Simulation summary

r2SCAN+D3(BJ) gives a Mg_i[0] center in MgSn3Zn2O6 (space group Pmm2, no. 25) (24 atoms per supercell) a computed gap between filled and empty levels of 0.154 eV.
GAM gives Fe2Pd8Al (space group C2/m, no. 12) a density of states within about 0.4 eV of the Fermi level of 0.698 states/eV per atom, a spin polarisation near the Fermi level of -53.97 % and a largest spin moment on one atom of 3.360 μB.
WC predicts that Cs2TaBr6 (space group P-3m1) has a volume of 32.8 Å³ per atom.
DFT (r2SCAN) predicts that an In_Al center (site 1 of 2) in W3Mo3Al2 (space group Pmm2, no. 25) (substitution level 1/8) has a substitution energy of 1.79 eV.
hybrid DFT (HSE06) predicts that Mo substituting for Nb in Cu3Nb2O8 (space group P-1) (1 in 4) (remark: not the ground state; doubtful) has a computed widest gap near the Fermi level of 1.738 eV. When Cu3Nb2O8 (P-1) is measured, the band gap is 2.5 eV (film, 145 nm, 295 K, UV-vis absorption edge).
HSE06+D3(BJ) gives a 2D sheet of titanium(I) fluoride (space group R-3m, no. 166) (4 layers thick) a density of states within about 0.2 eV of the Fermi level of 0.258 states/eV per atom.
vdW-DF gives a P_i[0] center in alpha-SrGeP2O8 (48 atoms per supercell) a net spin moment of the cell of 1 μB and a largest spin moment on one atom of 0.510 μB.
DFT (r2SCAN) predicts that a V_Se[0] center (site 3 of 3) in a sheet of Hf3TiS5Se3 (relative to the pure elements, supercell of 36 atoms) (remark: doubtful) has a formation energy of 2.86 eV.
DFT (LDA) predicts that a thin film exposing the (001) face of germanium ditelluride (roughly 12 angstroms thick) has an electron affinity of 5.09 eV.
HISS predicts that C substituting for N in Sc3N2 (space group P-3m1) (1 in 14) has a density of states within about 0.4 eV of the Fermi level of 0.284 states/eV per atom.
DFT (r2SCAN) gives HfTiMoPd(110) (space group P4mm, no. 99) (4.6 Å thick) a mean distance to the nearest neighbour of 2.572 Å, a distance between the film's outermost nuclei of 2.322 Å and a shortest distance between two atoms of 2.482 Å.
DFT (r2SCAN) predicts that a Bi_In center in epsilon-diindium trisulfide (substitution level 1/16) has a computed widest gap near the Fermi level of 0.976 eV and a computed gap between filled and empty levels of 0.976 eV. Experimentally, undoped In2S3 (β, I41/amd) has a band gap of 2.0 eV (direct).
B3PW91 gives a Ru_Sn center in stannite AZTS (substitution level 1/4) a computed widest gap near the Fermi level of 1.185 eV and a computed gap between filled and empty levels of 1.185 eV.
hybrid DFT (HSE06) predicts that a P_N center (3-fold site) in KH8N3 (space group C222_1, no. 20) (8.33% P doping) has a mean distance from the doped site to its 3 nearest neighbours of 1.790 Å and a change in volume per atom of 9.955 %.
hybrid DFT (HSE06) gives Ga2STe2(100) (space group Imm2, no. 44) (10.3 Å thick) an ionization energy of 5.92 eV.
DFT-PBEsol gives Bi substituting for Sb in Hf2Sb (space group I4/mmm) (1 in 16) a substitution energy of 0.81 eV.
hybrid DFT (HSE06) gives Ti2NbAl5 (space group I4/mmm) a density of states within about 0.4 eV of the Fermi level of 0.417 states/eV per atom.
hybrid DFT (HSE06) gives Y5S6(010) (space group C2/m, no. 12) (17.3 Å thick) a work function of 2.72 eV.
PET-OMat-S (machine-learned potential) gives a neutral Pd-on-La antisite in La2Pd6B (space group P-3m1) (27-atom cell, from the pure elements) a formation energy of 2.65 eV.
SOGGA predicts that a V_Cu[0] center in Pd6CuGa (space group P4/mmm, no. 123) (relative to the pure elements, supercell of 32 atoms) (remark: doubtful: it includes the strain energy of another functional's geometry) has a formation energy of 1.86 eV.
hybrid DFT (HSE06) gives a thin film exposing the (110) face of Ti3Fe2Pd (about 8 Å thick, orientation given in the ordered crystal's axes, with cobalt in place of the outermost iron) a density of states within about 0.2 eV of the Fermi level of 0.396 states/eV per atom.
r2SCAN+SOC predicts that BaCaAg2Zn2(11-20) (space group P-3m1, no. 164) (4.7 Å thick) has a surface energy of 0.76 J/m².
DFT (r2SCAN) gives a Ru_Fe center in FePd2Au (space group P4/mmm, no. 123) (substitution level 1/8) a density of states within about 0.4 eV of the Fermi level of 0.610 states/eV per atom, a spin polarisation near the Fermi level of -43.04 %, a net spin moment of the cell of 28.42 μB and a largest spin moment on one atom of 3.397 μB.
DFT (r2SCAN) gives a neutral Hf-on-Sc antisite in ScHfZr6 (space group Amm2) (32-atom cell) a density of states within about 0.4 eV of the Fermi level of 0.870 states/eV per atom.